CoSn2 in Fm-3m, No. 225, biaxial ε_∥ = -0.5%, (001) plane
functional: MACE-MPA-0 (machine-learned potential)
V/N: 19.5 Å³ per atom
expt.: unstrained CoSn2 (I4/mcm): volume 18.42 Å³/atom (diffraction)

Ca3AsBrCl2 in P4/mmm, No. 123
functional: rVV10
V/N: 28.0 Å³ per atom

Cd2Zn2S3Te in Amm2, No. 38, 4 GPa
functional: LDA
V/N: 22.2 Å³ per atom

HfTiOS in R3m, No. 160
functional: HSE06
V/N: 13.1 Å³ per atom

LiCuAl2Se4 in I-4
functional: optB88-vdW
V/N: 22.8 Å³ per atom

MoFe4 in I4/m, No. 87
functional: PBEsol
V/N: 11.8 Å³ per atom

beta-TeO3, +0.8% [0001] uniaxial strain
functional: PET-OMat-S (machine-learned potential)
V/N: 12.2 Å³ per atom
expt.: unstrained TeO3 (R-3c): volume 11.27 Å³/atom (diffraction)

Cd3Mg2SeTe4 in I-4m2, No. 119, 1 GPa
functional: r²SCAN
V/N: 32.2 Å³ per atom

Sn5SSe3Te in R3m, +0.75% uniaxial strain along [0001]
functional: LDA
V/N: 26.1 Å³ per atom

MgY4Se7 in Cm, No. 8, +2% [010] uniaxial strain
functional: PBEsol
V/N: 24.5 Å³ per atom

MgLi2SnTe4 in I-4, at 3 GPa
functional: WC
V/N: 29.7 Å³ per atom

Ti2PtLiIn2 in P-6m2, No. 187
functional: BEEF-vdW
V/N: 17.9 Å³ per atom

NaCdPS4 in I-4
functional: r²SCAN
V/N: 26.7 Å³ per atom

BeZnTe2 in R3m
functional: PBEsol
V/N: 25.0 Å³ per atom

La2OsPd in Amm2, No. 38
functional: r2SCAN+D3(BJ)
V/N: 23.7 Å³ per atom

Nb3CoAl3Si2 in P-62m, No. 189
functional: r2SCAN+rVV10
V/N: 14.5 Å³ per atom

Nb6Ga2C in P4/mmm, No. 123
functional: PBEsol
V/N: 15.8 Å³ per atom

CsVOBr3Cl in P1, No. 1
functional: r²SCAN
V/N: 31.3 Å³ per atom

YZnCuSi2 in I-4m2, No. 119
functional: HSE06
V/N: 16.5 Å³ per atom

Ga2SSe2 in Imm2
functional: PET-MAD-S 1.6+D3(BJ) (machine-learned potential)
V/N: 23.6 Å³ per atom

HgSc2Se2Te2 in C2, No. 5
functional: PET-OMat-S (machine-learned potential)
V/N: 34.4 Å³ per atom

Zn7Se6Te in Imm2, No. 44
functional: r²SCAN
V/N: 23.5 Å³ per atom

Sc5YO9 in P3m1
functional: r²SCAN
V/N: 11.4 Å³ per atom

HfV2Ga4 in I4/mmm, No. 139
functional: r2SCAN+SOC
V/N: 15.1 Å³ per atom